Calculated properties

We ran r2SCAN on a neutral Zn vacancy in Nb3Zn in Pm-3n (32-atom cell) and found that its electronic density of states near the Fermi level (within about 0.4 eV) is 1.192 states/eV per atom. When the Ga(Zn) defect in ZnTa2N4 in I41/amd, no. 141 (on 1 of 4 sublattice sites) is calculated with PBEsol+U, the computed max. energy gap near E_F is 0.314 eV and the computed energy gap between occupied and unoccupied states is 0.000 eV. We ran PET-MAD-S 1.6+D3(BJ) (machine-learned potential) on Hf2ZrS4Se2 in C2, no. 5 (remark: without LO-TO splitting) and found that its top zone-centre optical mode is 310 cm-1. When Au3Ge2 (010) in P-1, no. 2 (10.5 Å thin film) is calculated with r2SCAN, the surface energy σ is 0.52 J/m². We ran PBEsol on SrMgAlSn2 in I-4m2, no. 119 and found that its electronic density of states near the Fermi level (within about 0.4 eV) is 0.382 states/eV per atom. When LuCuAs2 (100) in P4/nmm, no. 129 (5.7 Å thin film) is calculated with PBEsol, the surface energy σ is 1.42 J/m². We ran HSE06+D3(BJ) on the Si(B) defect in CaB2N4H16 in C2/m, no. 12 (on 1 of 6 sublattice sites) and found that its computed max. energy gap near E_F is 4.555 eV, its computed energy gap between occupied and unoccupied states is 1.765 eV, its cell spin magnetic moment is 1 Bohr magnetons and its maximum spin magnetic moment on a single atom is 0.071 Bohr magnetons. We ran HSE06 on triclinic CuWO4 in P-1 (remark: not the ground state) and found that its computed energy gap between occupied and unoccupied states is 2.861 eV and its maximum spin magnetic moment on a single atom is 0.765 Bohr magnetons. Experiment gives it an ordered moment of 0.67 μB (triclinic cuproscheelite, for Cu). We ran PBEsol on Mg3PtAu2 (110) in P4/mmm, no. 123 (11.2 Å thin film) and found that its computed bandgap is 0.00 eV. We ran r2SCAN on Cd2HgSeTe2 in Cm, no. 8 and found that its cell length a is 15.06 Å, its lattice constant b is 4.552 Å and its unit-cell edge length c is 6.404 Å. When a sheet of Ni5AlSe2 in I4/mmm (2 layers) is calculated with rVV10, the energy of cleavage is 0.52 J/m². We ran HSE06 on Fe2Pd6Cu (100) in Fmmm, no. 69 (7.8 Å thin film) (remark: doubtful: it includes the strain energy of another functional's geometry) and found that its surface energy σ is 1.52 J/m². We ran PBEsol on the V(Fe)^0 defect in Mn3FeSi4 in R3, no. 146 (32-atom host supercell, chemical potentials taken from the elemental phases) and found that its ΔE_f is 1.93 eV. When Co4NiPd3 in P-6m2, no. 187 is calculated with PET-OMat-S (machine-learned potential), the bulk elastic modulus is 174 GPa. When AgCd2AlSe4 in I-42m, no. 121 is calculated with r2SCAN+D3(BJ)-ATM (remark: doubtful: it includes the strain energy of another functional's geometry), the formation energy per atom is -0.73 eV/atom. When LaY4P5 (100) in Immm, no. 71 (8.0 Å thin film) is calculated with r2SCAN+SOC, the IP is 3.77 eV. When the v(V)^0 defect in CaCo3V4O12 in Im-3, no. 204 (periodic cell with 40 atoms) is calculated with r2SCAN (remark: doubtful), the electronic density of states near the Fermi level (within about 0.4 eV) is 0.248 states/eV per atom, the spin polarisation of the electronic states near the Fermi level is 65.46 %, the cell spin magnetic moment is 21 Bohr magnetons and the maximum spin magnetic moment on a single atom is 2.496 Bohr magnetons. When the Ca(Na) defect (site 2 of 2) in Na3Sn2F6Cl in R-3c, no. 167 (on 1 of 6 sublattice sites) is calculated with PBEsol, the substitution energy is -1.32 eV. When In3Al2P4As in C2, no. 5 is calculated with WC (remark: doubtful: it includes the strain energy of another functional's geometry), the formation energy per atom is -0.36 eV/atom. We ran optB88-vdW on TiTaWAl (110) in P4mm, no. 99 (6.9 Å thin film) and found that its vacuum work function is 4.93 eV. We ran HSE06 on the (010) surface of MgSnO2 in Ama2 (9.3 Å film) and found that its conduction band minimum below the vacuum level is 2.20 eV. When the Sb(Si) defect (site 3 of 4) in SnSi2N4 in Pm, no. 6 (on 1 of 8 sublattice sites) is calculated with LDA (remark: doubtful: it includes the strain energy of another functional's geometry), the substitution energy is 6.83 eV. We ran LDA on Ag2CuAl4 (110) in Imm2, no. 44 (11.3 Å thin film) and found that its vacuum work function is 4.34 eV. We ran r2SCAN+D3(BJ) on NbSn2Te3SSe2 in Cm, no. 8 and found that its theoretical density is 5.772 g cm⁻³, its avg. NN distance r_NN is 2.695 Å, its cell length a is 14.49 Å, its lattice constant b is 3.860 Å, its unit-cell edge length c is 9.645 Å and its conventional unit cell angle β is 105.7 °.